r²SCAN gives a (111)-oriented HfAu3Te4 surface in P-43m a specific surface energy of 0.4 J/m^2.
r²SCAN predicts that Co6Ca7O19 in P1 has a ρ of 4.46 g/cm^3 and a cohesive energy of 5.09 eV per atom.
r²SCAN gives Zn2Pd2Sr in I4/mmm a ρ of 7.20 g/cm^3, a formation energy with respect to competing phases of 50 meV atom⁻¹, a cohesive energy of 3.15 eV per atom and a density of states at the Fermi level of 0.30 per eV per atom.
r²SCAN+rVV10 gives a (001)-oriented Ga2CuAsSe2 surface in I-4m2 a semilocal EA of 4.38 eV and a semilocal ionisation potential IP = E_vac − EV of 4.69 eV.
r²SCAN predicts that a (10-1)-oriented Al4W11 surface in P-1 has a specific surface energy of 3.1 J/m^2.
r²SCAN+rVV10 gives rhombohedral bismuth telluride an exfoliation energy normalised by in-plane area of 18.6 meV/Å^2, an ionisation energy of a free-standing layer of 5.635 eV, a 2D magnetization M2D of a freestanding layer of 0 μB per nm², a computed offset of the lowest direct gap above the band gap Eg in a free-standing single layer of 0.19 eV and a computed bulk-to-monolayer band-gap widening of 0.61 eV.
r²SCAN gives CeRbTe2 in R-3m a ρ of 4.90 g/cm^3, a formation energy with respect to competing phases of -144 meV atom⁻¹ and a cohesive energy of 4.02 eV per atom.
r²SCAN gives the (0001) surface of KCu4As2 in R-3m (remark: on (0001), next to As and K) an activation barrier Ea for dissociative adsorption of H2(g) calculated with the r2SCAN functional of 1.347 eV and a r²SCAN transition state energy for dissociative chemisorption of H2 of 1.35 eV.
r²SCAN gives Mg8Ag16Ge7SiO32 in I-4 a ρ of 5.65 g/cm^3, a formation energy with respect to competing phases of 43 meV atom⁻¹ and a cohesive energy of 4.37 eV per atom.
HSEsol predicts that TiGe2O6 in P42/mnm has a volume per atom of 9 Å³/atom.
r²SCAN predicts that Al2Pd5 in Ibam has a ρ of 9.44 g/cm^3, a formation energy with respect to competing phases of 36 meV atom⁻¹, a cohesive energy of 4.65 eV per atom and a density of states at the Fermi level of 0.32 per eV per atom.
r²SCANh predicts that WPt8Ba8Te7O48 in P312 has a computed energy gap of 3.3 eV.
As measured, TaO (Fm-3m) has a volume of 10.81 Å³/atom (diffraction). r²SCAN gives tantalum monoxide in Pm-3m a volume per atom of 12 Å³/atom.
r²SCAN gives a (010)-oriented Ca3Li4Si2N6 surface in C2/m an ionization potential (IP) of 2.9 eV.
r²SCAN predicts that Sc31InO64 in Cm has a computed energy gap of 3.9 eV.
HSEsol predicts that TcV8Zr3Ca4O32 in Fmm2 has a formation energy of -2.8 eV per atom.